DFT results

Formula  Symmetry  System  Functional  Remark  Result  observed
TbCrSe3 (terbium chromium selenide)  Pnma, no. 62  -  DFT (PBE)  -  volume 21.5 Å3/atom  -
SiO2  Ima2, no. 46  -  DFT (PBEsol)  -  volume 18.2 Å3/atom  SiO2 (P3221): volume = 12.57 Å³/atom (diffraction)
CdTe2 (cadmium telluride)  Pa-3, no. 205  -  DFT (PBEsol)  -  B0 46 GPa  -
BaHfInSi2  Cmmm  -  PET-OMAD-S (machine-learned potential)  -  formation enthalpy -0.30 eV atom⁻¹  -
Co-Pt-Al compound CoPtAl6  P-6m2, no. 187  -  RPBE  -  density of states N(E) averaged over approximately EF ± 0.2 eV 0.388 states/eV per atom  -
Ti3ReS8  P-6m2  on the lattice of Mo3ReS8  PBE+D3(BJ)  -  max. atomic spin moment ms 0.240 Bohr magnetons  -
Au-Cu-In-Sn compound Au4CuIn2Sn  Pmm2, no. 25  at 4 GPa  DFT (PBEsol)  -  volume 18.5 Å3/atom  -
thiospinel CuRh4FeS8  -  -  MACE-MPA-0 (machine-learned potential)  -  volume 16.5 Å3/atom  -
LaCeO3 (lanthanum cerium oxide)  P3m1, no. 156  +2.4% biaxial (0001) strain at constant perpendicular cell length  DFT (PBEsol)  -  mean nearest-neighbor separation 2.405 angstrom; d_min(La–first shell) 2.385 angstrom; maximum distance from La to its first-shell neighbors 2.703 angstrom  -
B2AlP2As  P3m1, no. 156  -  DFT (PBE)  -  B0 111 GPa  -
CuPt-ordered In2PAs  R3m, no. 160  biaxially strained by +1.5% in the (10-10) plane  GFN1-xTB (tight binding)  -  E(ε) − E(0) 3.277 meV/atom; average of the two in-plane principal stresses (tension taken as positive) 1.288 GPa  -
Pd5Ge2Si3  C2/m, no. 12  -  DFT (r2SCAN)  -  volume 15.8 Å3/atom  -
Na2ZnSi2O6  Fdd2, no. 43  +2.25% axial strain along [010] at fixed cross-section  PET-OMat-S+D3(BJ) (machine-learned potential)  -  E(ε) − E(0) 2.187 meV/atom; σ_uniaxial (tensile > 0) 2.349 GPa  -
FeNiSi4 (iron nickel silicide)  P4/mmm, no. 123  -  DFT (r2SCAN)  -  computed bandgap energy 0.00 eV  -
Si5C4Ge  I-4m2, no. 119  -  MACE-MPA-0 (machine-learned potential)  -  B0 170 GPa  -
wurtzite BAs  P63mc, no. 186  -  DFT (PBEsol)  doubtful: it includes the strain energy of another functional's geometry  relative energy vs. the sphalerite-type polymorph 8.02 meV/atom  -
W7Mo  C2/m  -1.2% biaxial strain in the (001) plane  PET-OMAD-S (machine-learned potential)  -  E(ε) − E(0) 6.647 meV/atom; average of the two in-plane principal stresses (tension taken as positive) -5.693 GPa  -
Li2SbNbO6  R-3, no. 148  -  hybrid DFT (HSE06)  -  computed bandgap energy 4.25 eV  -
SrTiO3 (strontium titanium oxide)  P4mm, no. 99  -  GW (G₀W₀@PBE)  -  computed bandgap energy 3.39 eV  SrTiO3 (cubic perovskite, Pm-3m): band gap = 3.1 eV
Sr2HfRuO6 (strontium hafnium ruthenium oxide)  P4/mbm, no. 127  biaxially strained by +1% in the (001) plane  PET-MAD-S 1.6 (machine-learned potential)  -  E(ε) − E(0) 2.657 meV/atom; average of the two in-plane principal stresses (tension taken as positive) 3.277 GPa  -
PdCrO2 (palladium chromium oxide)  C2/m, no. 12  biaxially strained by -2.25% in the (010) plane  DFT (PBE)  -  total magnetic moment per atom 0.00 Bohr magnetons per atom  -
CaSeO4  P6222, no. 180  -  MACE-MPA-0 (machine-learned potential)  -  lowest zone-centre optic mode frequency (negative when imaginary) 40.62 cm^-1  -
Ge7Sn  P3m1, no. 156  biaxially strained by +2% in the (0001) plane  PET-OMAD-S (machine-learned potential)  -  volume 25.0 Å3/atom  -
TiSi5C6  P3m1, no. 156  -0.5% uniaxial deformation along [11-20]  DFT (PBEsol)  -  volume 10.8 Å3/atom  -
AlB3N3P  P3m1, no. 156  -  GFN1-xTB (tight binding)  -  volume 8.6 Å3/atom  -
Cd6Se5Te  R3  -1% uniaxial strain along [0001]  MACE-MPA-0 (machine-learned potential)  -  E(ε) − E(0) 0.513 meV/atom; σ_uniaxial (tensile > 0) -0.523 GPa  -
Ge3Si5  Amm2, no. 38  biaxially strained by -1% in the (100) plane  DFT (PBEsol)  -  volume 20.6 Å3/atom  -
HfZr3O8 (hafnium zirconium oxide)  P1, no. 1  -  DFT (PBE)  -  volume 11.9 Å3/atom  -
Pb4Sn3Te7  C2/m  +1% uniaxial strain along [100]  DFT (PBE)  -  length of lattice vector a 20.23 angstrom; lattice parameter b 4.593 angstrom; cell length c 11.24 angstrom; theoretical density 7.124 g/cm3; mean nearest-neighbor separation 3.238 angstrom; d_min(Te–first shell) 3.216 angstrom  -
AuO2 (gold oxide)  Fmmm, no. 69  initial space group Fmmm, variant 1  rev-vdW-DF2  -  volume 16.6 Å3/atom  -
InGe (indium germanide)  I-4m2, no. 119  -  DFT (PBE)  doubtful: it includes the strain energy of another functional's geometry  formation enthalpy 0.22 eV atom⁻¹  -
Na3PaF8  I4/mmm  +1.2% uniaxial strain along [001]  DFT (r2SCAN)  -  volume 13.4 Å3/atom  unstrained Na3PaF8 (I4/mmm): volume = 13.38 Å³/atom (100 K, diffraction)